DFT results

1. GeSeS in P2/m: MACE-MPA-0 (machine-learned potential) VRH shear modulus G 8.24 GPa, Young's modulus E in the Hill approximation 23.54 GPa, ν_VRH 0.429, polycrystalline longitudinal elastic wave velocity v_l 3.958 km s⁻¹, polycrystalline shear wave velocity 1.395 km s⁻¹, θ_D^el 163.6 K
2. trigonal CsRbMgCrH6 in P3m1, spins alternating (10-11) planes: DFT-r2SCAN theoretical density 2.964 g/cc, avg. NN distance r_NN 2.058 Å
3. hexagonal HfCuSn in P-62m: DFT-r2SCAN formation energy per atom -0.23 eV atom⁻¹
4. CsRb2ReO4 in I-42m: SCAN (remark: doubtful: it includes the strain energy of another functional's geometry) formation energy per atom -1.79 eV atom⁻¹
5. orthorhombic TiIrSi in Pnma, -1% uniaxial strain along [001]: PET-OMAD-S (machine-learned potential) volume 14.2 A^3/atom
6. tetragonal Co2AgAl in P4/mmm: DFT-r2SCAN D(E) averaged from about 0.2 eV below to about 0.2 eV above E_F 0.732 states/eV per atom, ⟨v_F⟩ 3.253 10⁵ m/s, degree of spin polarisation around E_F -56.25 %, largest on-site spin moment 1.500 μ_B
7. rhombohedral Mn6Co7 in R-3m: MEAM (force field) (remark: without LO-TO splitting) highest phonon wavenumber at q = 0 (without LO–TO splitting) 381 cm⁻¹
8. tetragonal WMo2Co2 in I4mm: DFT-r2SCAN net spin moment 0.41 μB/atom
9. monoclinic Mg2PbZnTe4 in Cm: DFT-PBEsol harmonic average of the effective mass of holes over crystal directions 0.579 m_0
10. tetragonal PuNTe in P4/nmm, +2% biaxial strain in the (001) plane: DFT-PBEsol volume 18.6 A^3/atom
11. SrPtSn in P213: DFT-r2SCAN volume 28.5 A^3/atom; vs measured: SrPtSn (Pnma): volume = 23.97 Å³/atom (diffraction)
12. tetragonal PdTl2F5 in P4/mmm: DFT-PBEsol formation energy per atom -1.53 eV atom⁻¹
13. monoclinic Ga5N3As2 in C2: DFT-PBEsol volume 15.1 A^3/atom
14. orthorhombic CaCoIn in Pnma, on the lattice of CaRhIn: DFT-PBEsol D(E) averaged from about 0.4 eV below to about 0.4 eV above E_F 1.146 states/eV per atom, degree of spin polarisation around E_F -7.57 %, largest on-site spin moment 0.089 μ_B
15. triclinic Pb2BiSbTe5 in P1: PET-MAD-S 1.6 (machine-learned potential) formation energy per atom -0.30 eV atom⁻¹
16. wurtz-kesterite Li2ZnSnS4: PBEsol+U harmonic average of the effective mass of holes over crystal directions 0.742 m_0
17. Ca4As2HBr in R-3m: PET-OMat-S+D3(BJ) (machine-learned potential) (remark: without LO-TO splitting) highest phonon wavenumber at q = 0 (without LO–TO splitting) 673 cm⁻¹
18. orthorhombic ZnNi5 in Cmmm, +3% uniaxial strain along [100]: optB86b-vdW net spin moment 0.32 μB/atom
19. ZrSi7C3Ge5 in R3m: PET-MAD-S 1.6 (machine-learned potential) volume 17.7 A^3/atom
20. tetragonal Nb2MnPd9 in P4/mmm: DFT-HSE06 formation energy per atom -0.57 eV atom⁻¹
21. monoclinic ZrPt2S6 in C2/m, -0.5% uniaxial strain along [010]: CAM-B3LYP computed electronic band gap 4.69 eV
22. monoclinic MgCu2SiSSe3 in Cm, +0.8% biaxial strain in the (001) plane: DFT-HSE06 electron effective mass m* 0.19 m_0
23. tetragonal MgNa2SiSe4 in I-42m: DFT-r2SCAN harmonic average of the effective mass of holes over crystal directions 1.128 m_0
24. tetragonal BaLaTi2O6 in P4/mmm, at 5 GPa: SCAN D(E) averaged from about 0.2 eV below to about 0.2 eV above E_F 0.263 states/eV per atom
25. monoclinic ordered Mg0.5Hg0.5S in Cm, +2% biaxial strain in the (001) plane: DFT-PBEsol volume 24.2 A^3/atom
26. rhombohedral La4MgIn3 in R-3m: PET-OMat-S (machine-learned potential) VRH shear modulus G 17.52 GPa, Young's modulus E in the Hill approximation 46.22 GPa, elastic stiffness coefficient c11 79.31 GPa, elastic stiffness coefficient c12 30.63 GPa, elastic stiffness coefficient c13 18.58 GPa, elastic stiffness coefficient c33 89.41 GPa
27. YNi3Si2 in P6/mmm: DFT-HSE06 D(E) averaged from about 0.2 eV below to about 0.2 eV above E_F 0.469 states/eV per atom
28. CTe2 in Pbcn: DFT (LDA) volume 29.1 A^3/atom
29. trigonal In5AlSb3As3 in P3m1, on the lattice of Ga5AlSb3As3: DFT-HSE06 computed electronic band gap 0.72 eV
30. double perovskite Ca2CoWO6, no spin: DFT-r2SCAN volume 11.1 A^3/atom; vs measured: Ca2CoWO6 (P21/c): volume = 11.67 Å³/atom (diffraction)
31. triclinic C14H4Te12 in P-1: r²SCAN+D3(BJ) formation energy per atom 0.63 eV atom⁻¹
32. tetragonal La2Ir3CuAl4 in P-4m2: optPBE-vdW D(E) averaged from about 0.2 eV below to about 0.2 eV above E_F 0.747 states/eV per atom